First-principles data

With DFT-PBE, we obtain for tin cadmium selenide (SnCd2Se3) (I4/mmm) a crystal density of 6.462 g/cm^3, an average nearest-neighbor distance of 2.854 Å, a lattice parameter along the a axis of 4.141 Å, a lattice parameter c of 17.40 Å and a Se-site bond length averaged over the 6 nearest neighbours of 2.919 Å.
With PBE+D3(BJ), we obtain for the Pt-Sn compound PtSn2 (I4/mmm) a crystal density of 11.13 g/cm^3, an average nearest-neighbor distance of 2.877 Å, a lattice parameter along the a axis of 3.255 Å, a lattice parameter c of 12.18 Å and a Sn-site bond length averaged over the 4 nearest neighbours of 2.877 Å.
Calculations on Sc3GaN4 (Cmmm) with DFT-PBEsol yield a crystal density of 5.004 g/cm^3, an average nearest-neighbor distance of 2.184 Å, a lattice parameter along the a axis of 6.187 Å, a lattice constant b of 8.951 Å, a lattice parameter c of 3.124 Å and a Ga-site bond length averaged over the 6 nearest neighbours of 2.198 Å.
With DFT-PBE, we obtain for the Fe-Co-Pt-Au compound Fe2Co2PtAu3 (P4mm) a crystal density of 14.41 g/cm^3, an average nearest-neighbor distance of 2.592 Å, a lattice parameter along the a axis of 3.912 Å, a lattice parameter c of 7.647 Å and an Au-site bond length averaged over the 12 nearest neighbours of 2.837 Å.
In the lab, CdFe2O4 (Fd-3m) shows a density of 5.76 g/cm³ (spinel, X-ray density) and a = 8.73 Å (spinel, 293 K). Calculations on spinel CdFe2O4 (Fd-3m) with DFT-PBE (remark: not the ground state) yield a crystal density of 5.587 g/cm^3, an average nearest-neighbor distance of 2.078 Å, a lattice parameter along the a axis of 8.815 Å and a Cd-site bond length averaged over the 4 nearest neighbours of 2.173 Å.
With DFT-PBE, we obtain for hafnium titanium tantalum silicide (Hf2TiTaSi4) (Pmm2) a crystal density of 8.790 g/cm^3, an average nearest-neighbor distance of 2.662 Å, a lattice parameter along the a axis of 3.740 Å, a lattice constant b of 7.606 Å, a lattice parameter c of 4.637 Å and a Ta-site bond length averaged over the 10 nearest neighbours of 2.860 Å.
With DFT-PBE, we obtain for Hf2Si3Ge5 (R3m) a crystal density of 5.488 g/cm^3, an average nearest-neighbor distance of 2.481 Å, a lattice parameter along the a axis of 4.019 Å, a lattice parameter c of 52.19 Å and a Hf-site bond length averaged over the 4 nearest neighbours of 2.626 Å.
Calculations on Pb2HgS3 (Immm) with DFT-PBE yield a crystal density of 7.792 g/cm^3, an average nearest-neighbor distance of 2.839 Å, a lattice parameter along the a axis of 4.115 Å, a lattice constant b of 5.988 Å, a lattice parameter c of 12.30 Å and a S-site bond length averaged over the 6 nearest neighbours of 2.937 Å.
As measured, Na3AsS3 (P213) has a density of 2.47 g/cm³. With DFT-PBEsol, we obtain for Na3AsS3 (R3c) a crystal density of 2.630 g/cm^3, an average nearest-neighbor distance of 2.510 Å, a lattice parameter along the a axis of 11.36 Å, a lattice parameter c of 8.139 Å and a Na-site bond length averaged over the 3 nearest neighbours of 2.822 Å.
Calculations on Zr6CP5 (C2/m) with DFT-PBEsol yield a crystal density of 5.763 g/cm^3, an average nearest-neighbor distance of 2.461 Å, a lattice parameter along the a axis of 6.320 Å, a lattice constant b of 10.91 Å, a lattice parameter c of 6.327 Å and an angle between the a and c axes of the conventional cell of 109.4 degrees.
Calculations on B3BiAsSb (P3m1) with DFT-PBEsol yield a crystal density of 7.037 g/cm^3, an average nearest-neighbor distance of 2.176 Å, a lattice parameter along the a axis of 3.652 Å, a lattice parameter c of 8.953 Å and a Bi-site bond length averaged over the 4 nearest neighbours of 2.300 Å.
Calculations on lead cadmium sulfide (PbCdS2) (I4/mcm) with DFT-r2SCAN yield a crystal density of 7.002 g/cm^3, an average nearest-neighbor distance of 2.729 Å, a lattice parameter along the a axis of 7.279 Å, a lattice parameter c of 6.870 Å and a Cd-site bond length averaged over the 4 nearest neighbours of 2.585 Å.
With DFT-PBE, we obtain for cadmium tin selenide (CdSnSe2) (R-3m) a crystal density of 6.267 g/cm^3, an average nearest-neighbor distance of 2.923 Å, a lattice parameter along the a axis of 4.198 Å, a lattice parameter c of 20.27 Å and a Cd-site bond length averaged over the 6 nearest neighbours of 2.891 Å.
With DFT-PBE, we obtain for TaNb2P3 (Amm2) a crystal density of 7.950 g/cm^3, an average nearest-neighbor distance of 2.544 Å, a lattice parameter along the a axis of 3.339 Å, a lattice constant b of 3.326 Å, a lattice parameter c of 17.30 Å and a P-site bond length averaged over the 6 nearest neighbours of 2.545 Å.
Calculations on AuAlSSe (R3m) with DFT-PBE yield a crystal density of 7.359 g/cm^3, an average nearest-neighbor distance of 2.591 Å, a lattice parameter along the a axis of 3.673 Å, a lattice parameter c of 19.41 Å and an Al-site bond length averaged over the 6 nearest neighbours of 2.538 Å.
With DFT-PBE, we obtain for Lu2CoZn4Pb4 (Pmm2) a crystal density of 10.32 g/cm^3, an average nearest-neighbor distance of 2.868 Å, a lattice parameter along the a axis of 4.399 Å, a lattice constant b of 4.525 Å, a lattice parameter c of 12.12 Å and an average distance from the Lu site to its first coordination shell of 3.227 Å.
With rev-vdW-DF2, we obtain for NiBrCl (Cc) a crystal density of 4.104 g/cm^3, an average nearest-neighbor distance of 2.227 Å, a lattice parameter along the a axis of 12.13 Å, a lattice constant b of 3.925 Å, a lattice parameter c of 6.013 Å and an angle between the a and c axes of the conventional cell of 100.3 degrees.
Calculations on Ga2Si2O7 (C2/c) with DFT-PBEsol yield a crystal density of 4.178 g/cm^3, an average nearest-neighbor distance of 1.665 Å, a lattice parameter along the a axis of 6.971 Å, a lattice constant b of 7.940 Å, a lattice parameter c of 9.431 Å and an angle between the a and c axes of the conventional cell of 110.5 degrees.
Calculations on Cu2HOI (Pnma) (at a pressure of 8 GPa) with DFT-PBEsol yield a crystal density of 6.817 g/cm^3, an average nearest-neighbor distance of 1.720 Å, a shortest bond length from O to its first coordination sphere of 0.996 Å, a maximum first-shell bond length around oxygen of 0.996 Å and a relative change in volume ΔV/V0 of -23.06 %.
With DFT-PBE, we obtain for copper tantalum niobium oxide (Cu2TaNbO6) (R3) a crystal density of 7.300 g/cm^3, an average nearest-neighbor distance of 2.005 Å, a lattice parameter along the a axis of 5.222 Å, a lattice parameter c of 14.36 Å and a Cu-site bond length averaged over the 6 nearest neighbours of 2.448 Å.
Calculations on cesium silver yttrium chloride (Cs2AgYCl6) (Fm-3m) ((001) in-plane biaxial strain of +1%) with DFT-PBEsol yield a crystal density of 3.764 g/cm^3, an average nearest-neighbor distance of 2.837 Å, a shortest bond length from Cl to its first coordination sphere of 2.604 Å, a maximum first-shell bond length around chlorine of 2.723 Å and a strain along the (001) plane normal of -0.972 %.
With DFT-r2SCAN, we obtain for Cd4SSeTe2 (P3m1) a crystal density of 5.449 g/cm^3, an average nearest-neighbor distance of 2.680 Å, a lattice parameter along the a axis of 4.448 Å, a lattice parameter c of 14.51 Å and a Cd-site bond length averaged over the 4 nearest neighbours of 2.727 Å.
In the lab, HgY (Pm-3m) shows a = 3.68 Å (diffraction). Calculations on the Hg-Y compound HgY (Pm-3m) with DFT-PBE yield a crystal density of 9.277 g/cm^3, an average nearest-neighbor distance of 3.229 Å, a lattice parameter along the a axis of 3.728 Å and a Hg-site bond length averaged over the 8 nearest neighbours of 3.229 Å.
Calculations on calcium iron hafnium oxide (CaFe2HfO6) (R32) with DFT-PBE yield a crystal density of 6.640 g/cm^3, an average nearest-neighbor distance of 1.990 Å, a lattice parameter along the a axis of 5.390 Å, a lattice parameter c of 12.71 Å and a Ca-site bond length averaged over the 3 nearest neighbours of 2.275 Å.
Calculations on ZrSiC2 (P3m1) (P3m1 order with 12% unlike pairs) with DFT-PBEsol yield a crystal density of 4.525 g/cm^3, an average nearest-neighbor distance of 1.997 Å, a lattice parameter along the a axis of 3.298 Å and a lattice parameter c of 22.34 Å.
Calculations on Mn2PBr (R3m) with DFT-PBE (remark: not the ground state) yield a crystal density of 3.619 g/cm^3, an average nearest-neighbor distance of 2.429 Å, a lattice parameter along the a axis of 4.028 Å, a lattice parameter c of 21.62 Å and an average distance from the Mn site to its first coordination shell of 2.527 Å.
With rev-vdW-DF2, we obtain for Zr2Sn3S5Se5 (P3m1) a crystal density of 4.945 g/cm^3, an average nearest-neighbor distance of 2.640 Å, a lattice parameter along the a axis of 3.751 Å, a lattice parameter c of 30.14 Å and a Zr-site bond length averaged over the 6 nearest neighbours of 2.614 Å.
With DFT-r2SCAN, we obtain for the Mo-Al compound MoAl3 (P4/mmm) a crystal density of 4.723 g/cm^3, an average nearest-neighbor distance of 2.747 Å, a lattice parameter along the a axis of 2.747 Å, a lattice parameter c of 8.242 Å and a Mo-site bond length averaged over the 12 nearest neighbours of 2.781 Å.
As measured, TaC (Fm-3m) has a density of 14.65 g/cm³ (NaCl type, X-ray) and a = 4.456 Å. With DFT-r2SCAN, we obtain for B1 TaC a crystal density of 14.37 g/cm^3, an average nearest-neighbor distance of 2.234 Å, a lattice parameter along the a axis of 4.468 Å and a Ta-site bond length averaged over the 6 nearest neighbours of 2.234 Å.
With DFT-PBE, we obtain for L12 PdNi3 (Pm-3m) a crystal density of 9.694 g/cm^3, an average nearest-neighbor distance of 2.577 Å, a lattice parameter along the a axis of 3.644 Å and a Pd-site bond length averaged over the 12 nearest neighbours of 2.577 Å.
With DFT-PBE, we obtain for gallium lead oxide (GaPbO2) (P6_3/mmc) a crystal density of 6.318 g/cm^3, an average nearest-neighbor distance of 1.999 Å, a lattice parameter along the a axis of 3.869 Å, a lattice parameter c of 12.53 Å and a Ga-site bond length averaged over the 2 nearest neighbours of 1.798 Å.
Calculations on Au4GeSiSb4 (Amm2) with DFT-PBEsol yield a crystal density of 9.935 g/cm^3, an average nearest-neighbor distance of 2.604 Å, a lattice parameter along the a axis of 12.66 Å, a lattice constant b of 3.119 Å, a lattice parameter c of 11.64 Å and a Ge-site bond length averaged over the 9 nearest neighbours of 2.859 Å.